First-principles data

orthorhombic C6 Li1 (Cmmm, orthorhombic) was studied in r²SCAN, where its N(E) within ~0.4 eV of E$_{F}$ equals 0.158 states/eV per atom.
The neutral nitrogen vacancy (VN) (next to 4 Ge) in rhombohedral Ge5 N8 Si1 (R$\bar{3}$m, rhombohedral) (28-atom cell, μ$_{i}$ = μ$_{i}$(pure element)) was studied in GGA-PBE, where its E$_{f}$ equals 2.32 eV.
triclinic Ag1 Al3 (P$\bar{1}$, triclinic) was studied in GGA-PBE, where its N(E) within ~0.4 eV of E$_{F}$ equals 0.370 states/eV per atom.
Within HSE06@PBE, the (001) facet of reidite (zirconium(IV) silicate) (5.2 Å thick) is found to have a calculated minimum direct band gap of 6.306 eV.
Within LDA, Cu2HfP2 (P-3m1) is found to have a N(E) within ~0.2 eV of E$_{F}$ of 0.131 states/eV per atom.
The neutral nitrogen vacancy (VN) (next to 3 Al and 1 Ga) in trigonal Al1 Ga1 In2 N4 (P3m1, trigonal) (32-atom cell, μ$_{i}$ = μ$_{i}$(pure element)) was studied in GGA-PBEsol (remark: doubtful: it includes the strain energy of another functional's geometry), where its E$_{f}$ equals 4.55 eV.
a B1 lead monosulfide(001) slab (11.8 Å thick) was studied in HSE06@PBE, where its CBM depth below vacuum equals 3.02 eV. Measurements on PbS (Fm-3m) find an electron affinity of 4.6 eV (300 K).
Within MACE-MPA-0 (machine-learned potential), YbTe (Fm-3m) is found to have an atomic volume of 31.8 Å3/atom. Experimentally, it has a volume of 32.25 Å³/atom (diffraction).
trigonal C1 N2 Ta6 (P$\bar{3}$1m, trigonal) was studied in PET-OMat-S (machine-learned potential), where its C$_{44}$ equals 139.7 GPa, its Poisson's ratio (Hill) equals 0.316, its longitudinal sound velocity v$_{l}$ (polycrystalline) equals 5.316 km s⁻¹, its transverse wave speed c$_{T}$ in a polycrystalline solid equals 2.757 km s⁻¹ and its Debye temperature Θ$_{D}$ from the average sound velocity equals 384.4 K.
Within HSE06@PBE, monoclinic Hf2 Se6 Zr1 (C2/m, monoclinic) is found to have a calculated minimum direct band gap of 1.187 eV.
cubic Al4 As3 Sb1 (P$\bar{4}$3m, cubic) was studied in PET-OMAD-S (machine-learned potential), where its bulk modulus B equals 62 GPa.
Within MACE-MPA-0+D3(BJ) (machine-learned potential), NaLiN2O6 (R-3) is found to have an isotropic shear modulus μ (Hill approximation) of 20.52 GPa, a Young's modulus E in the Hill approximation of 52.43 GPa, a frequency of the highest optical mode at Γ in the computed cell of 1353 cm⁻¹, a ΔE$_{mix}$ vs. R$\bar{3}$c NaNO$_{3}$ and R$\bar{3}$c LiNO$_{3}$ of 2.771 meV per atom, a Poisson's ratio (Hill) of 0.278 and a longitudinal sound velocity v$_{l}$ (polycrystalline) of 5.403 km s⁻¹.
The neutral gallium vacancy (VGa) in tetragonal Ag2 Al1 Ga1 S4 (I$\bar{4}$, tetragonal) (32-atom cell, μ$_{i}$ = μ$_{i}$(pure element)) was studied in GGA-PBEsol (remark: doubtful), where its E$_{f}$ equals 4.40 eV.
Within r²SCAN, bismuth substituting for silicon (BiSi) (site 2 of 2) in monoclinic Ge3 N8 Si3 (C2, monoclinic) (1 of 6 replaced) is found to have a cell length a of 9.630 Å, a cell length b of 6.704 Å, a unit-cell edge length c of 6.818 Å, an average distance from the dopant site to its 4 nearest neighbors of 2.170 Å and a relative change in volume per atom of 6.260 %.
Within r²SCAN, a cubic Cd1 H2(111) slab (Fm$\bar{3}$m, cubic) (11.7 Å thick) (remark: doubtful: the cells may differ in a second way, such as a distortion that only some of them made, so their differences needn't come from the stated change) is found to have a WF of 3.83 eV.
a γ-zirconium monohydride(101) slab (P4$_{2}$/mmc, tetragonal) (8.2 Å thick) was studied in GGA-PBE, where its WF equals 3.89 eV.